First-principles data

crystal  space group  system  expt.  functional  computed band gap [eV]
tetragonal CeIrAl4Ga2  P4/mmm, #123  [110], [001] shear strain component = +2.25%  -  GGA-PBEsol  0.00
monoclinic Ag3P11  Cm, #8  biaxially strained by -4.5% in the (001) plane, cell otherwise fixed  -  PBE0  1.95
tetragonal FeGaAl  I4mm, #107  at 2 gigapascals  -  DFT-LDA  0.00
tetragonal In2GaAs3  P-4m2, #115  -  -  r²SCAN0  1.37
Cd4SnSiO8  P3m1  -  -  optPBE-vdW  0.67
monoclinic Mg2Pt4AlGa3  C2/c, #15  -  -  GGA-PBEsol  0.00
trigonal Sc2CuAlO5  P3m1, #156  -  -  HSE06 hybrid DFT  1.46
orthorhombic Al5Ga3N8  C222, #21  +1.5% uniaxial deformation along [100], cell otherwise fixed  -  mBJ  3.63
orthorhombic YHfNO2  I2_12_12_1, #24  -  -  DSH  4.13
rhombohedral Lu6TeO12  R-3, #148  using the Sc6TeO12 cell parameters  -  MS2  3.38
trigonal TaSn3S8  P-3m1, #164  -  -  OFR2  0.00
tetragonal CeAsSb  P4/nmm, #129  -  -  HSE12s+SOC  0.00
trigonal Ga2TeSe  P-3m1, #164  P-3m1 site ordering, fraction of unlike pairs = 17%  GaTe0.5Se0.5 (alloy, monoclinic, C2/m): band gap 1.8 eV (nanostructure, photoluminescence)  DFT-LDA  0.16
tetragonal Rb2SCl4Br2  I4/mmm, #139  -  -  DFT-LDA  1.83
cubic NaBiTa2O6  Fm-3m, #225  -  -  r²SCAN+rVV10  0.00
ZrTa5B6  C2/m  +1% biaxial strain in the (001) plane  -  r2SCAN meta-GGA  0.00